First-principles data

- Li (Im-3m), (110) surface, 4.9 Å film: PBEsol work function 3.40 eV [expt.: Li (Im-3m): work function 2.9 eV]
- VO2, (001) film, about 7 Å thick, with Nb for the outermost V: revPBE work function 3.94 eV
- VNbO4 (I-4m2), (100) surface, 7.7 Å film: PBE work function 4.37 eV
- PtAu (P-6m2), (11-20) surface, 8.3 Å film: PBE work function 5.13 eV
- VSe2 (P-3m1), sheet, 4 layers: PBE (remark: not the ground state; doubtful) work function 4.95 eV [expt.: VSe2 (P-3m1): work function 5 eV (film, 1 layer, 300 K, synchrotron photoemission)]
- hcp Pd (P6₃/mmc), (10-10) surface plane, 11.8 Å thick layer: PBEsol work function 5.33 eV [expt.: Pd (Fm-3m): work function 5.1 eV (approximate value, as contact metal)]
- 4H hexagonal Ag, (0001) surface plane, 16.9 Å thick layer: PBEsol (remark: doubtful: the k-mesh, or the interpolation on it, may be too coarse) work function 4.43 eV [expt.: Ag (phase not stated): work function 4.26 eV (polycrystal, not well substantiated, photoelectric)]
- MnNiSe₂ (R3m), freestanding sheet, 1 ML: LDA (remark: doubtful) work function 4.54 eV
- MgLu, (11-20) film, about 10 Å thick: PBE work function 3.25 eV
- Ni₃S₂, (10-11)-oriented film, ≈12-Å-thick layer: r2SCAN+rVV10 work function 4.73 eV
- B20 CoSi, (001) surface plane, 8.8 Å thick layer: r2SCAN work function 4.50 eV [expt.: CoSi (P213): work function 4.87 eV (polycrystal)]
- ordered MnSi₀.₅Ge₀.₅ (P2₁), (100) surface plane, 13.7 Å thick layer: LDA work function 4.58 eV
- CuAl2-type CrSb₂, (101) surface plane, 4.3 Å thick layer: LDA work function 4.25 eV
- GdCuAs₂ (P4/nmm), (100) surface plane, 7.9 Å thick layer: r2SCAN work function 4.00 eV
- ZrSnS₂Te₂, freestanding sheet: HSE03 (remark: doubtful: this k-mesh is coarse for a metal) work function 5.53 eV
- TaS₂ (R-3m), freestanding sheet, 4 monolayers: PBE+D3(BJ) work function 5.06 eV [expt.: TaS2 (P63/mmc): work function 5.6 eV]
- TiWN (P3m1), (11-20) surface plane, 7.5 Å thick layer: LDA work function 3.37 eV
- In₂Al₂Se₃Te₃, neutral point defect Te_In (5-fold site) in a sheet, 20-atom supercell: PBE (remark: doubtful) work function 4.79 eV
- MgIn₂, (010)-oriented film, ~9 Å thick ({001} of the parent tetragonal lattice), outermost In replaced by Cd: PBEsol work function 3.79 eV
- GeGaSbTe₄ (R3m), freestanding sheet, 1 ML: rVV10 (remark: doubtful) work function 5.00 eV
- TiSi2-type TiGe₂, (010) surface plane, 10.7 Å thick layer: PBEsol work function 4.62 eV
- Ir₂Co (Immm), (100) surface plane, 4.0 Å thick layer: PBEsol work function 4.88 eV
- ReSTe (R3m), freestanding sheet, 1 ML: PBE+D3(BJ) (remark: doubtful) work function 4.62 eV
- HfZrVSe₆, freestanding sheet: LDA work function 5.79 eV